First-principles data

[optB88-vdW] CoNi2, (0001) film, about 12 Å thick ({111} on the underlying cubic axes), with Ru for the outermost Ni: work function = 5.24 eV
[LAK] AlB5N6 (Cm), P-on-N substitution (site 3 of 6), sublattice concentration 1/24: calculated largest E_g near the Fermi energy = 4.955 eV, calculated electronic gap between occupied and empty levels = 4.955 eV
[DFT-LDA] Li2AgSn2 (I4_1/amd): average DOS within approximately ±0.2 eV of the Fermi level = 0.247 states/eV per atom
[DFT (PBEsol)] TiSiN2O (Cc), neutral O monovacancy, 40 atoms per supercell: average outward relaxation of the first-neighbor shell around the defect = -0.217 angstrom, maximum host-atom displacement Δr_max = 0.287 angstrom
[DFT (PBEsol)] Pt4SeS7, Cl substituting for S (site 1 of 3) in a sheet, 1 in 21 (remark: doubtful): work function = 4.99 eV
[revPBE] Li2Sc2TeSe3 (R3m): hole eff. mass (directional harmonic avg.) = 0.871 m0
[DFT (PBE)] Au2InGa2 (P6_3/mmc), neutral Au-on-In antisite defect, 30 atoms per supercell: average DOS within approximately ±0.4 eV of the Fermi level = 0.377 states/eV per atom
[AM05] Pb2SeS (P4/mmm): shear modulus (VRH average) = 30.27 GPa, E_VRH = 76.22 GPa, ΔH_mix relative to PbS (Fm-3m) and PbSe (Fm-3m) = 14.11 meV per atom, ν (Hill average) = 0.259, longitudinal sound speed in the polycrystalline material = 3.455 km s⁻¹, transverse wave speed c_T in a polycrystalline solid = 1.970 km s⁻¹
[GW (G0W0 from PBE)] GaBAs2 (P-4m2): calculated band gap E_g = 0.90 eV
[DFT (PBEsol)] TaSbNbVO10 (Pm): formation enthalpy = -2.18 eV/atom
[DFT-LDA] A-type Lu2O3 (P-3m1), (10-11) surface, 8.1 Å film: VBM depth below vacuum = 5.86 eV
[PW91] Na5MnO4 (Pmn21), N substituting for O (site 1 of 3), 12.5% N: net μ_spin per cell = 7 Bohr magnetons, largest atomic spin magnetic moment = 3.334 Bohr magnetons
[r2SCAN+D3(BJ)-ATM] NaLiH2 (P4/mmm): highest Γ-point phonon frequency of the simulation cell = 1067 cm-1, ΔH_mix relative to NaH (Fm-3m) and LiH (Fm-3m) = 64.91 meV per atom
[PET-MAD-S 1.6 (machine-learned potential)] hcp lead (P6_3/mmc): atomic volume = 31.3 Å3/atom; vs measured: volume = 29.31 Å³/atom (diffraction)
[r2SCAN+rVV10] CoIr3 (Pm-3m): average DOS within approximately ±0.4 eV of the Fermi level = 1.316 states/eV per atom
[r2SCAN meta-GGA] Ta3WO8 (C2/m): atomic volume = 11.5 Å3/atom
[DFT (PBEsol)] Al2In2Sb3As (Cmm2): shear modulus (VRH average) = 25.74 GPa, E_VRH = 66.13 GPa, ΔH_mix relative to In4Sb3As (P-43m) and Al4Sb3As (P-43m) = 7.907 meV per atom, ν (Hill average) = 0.285, hardness (Vickers, empirical estimate) = 3.886 GPa, longitudinal sound speed in the polycrystalline material = 4.142 km s⁻¹
[r2SCAN meta-GGA] tin carbide (P6_3mc), Fe-on-Sn substitution (site 2 of 2), sublattice concentration 1/16: largest atomic spin magnetic moment = 3.197 Bohr magnetons
[DFT (PBEsol)] magnesium metavanadate (C2/m): mean electronic dielectric constant ε_∞ = 4.119, direction-averaged n(0) = 2.030
[DFT (PBEsol)] ZnCd3S4 (Cm), neutral S monovacancy (site 1 of 4), 32 atoms per supercell: calculated largest E_g near the Fermi energy = 1.201 eV, calculated electronic gap between occupied and empty levels = 1.201 eV
[DFT (PBE)] ZrTi3O8 (C222), In-on-Ti substitution (site 1 of 2), sublattice concentration 1/9 (remark: doubtful: it includes the strain energy of another functional's geometry): substitutional energy = 6.86 eV
[DFT (PBE)] AuCu3-type LaPd3, (111)-oriented surface, 9.8 Å slab: average DOS within approximately ±0.2 eV of the Fermi level = 0.331 states/eV per atom
[DFT (PBE)] CdZn2O3 (P6_3mc), neutral O monovacancy (next to 3 Cd and 1 Zn), relative to the pure elements, supercell of 48 atoms (remark: doubtful: it includes the strain energy of another functional's geometry): defect formation energy = 1.58 eV
[PET-OMAD-S (machine-learned potential)] Si3C2Ge (Imm2): compression modulus = 152 GPa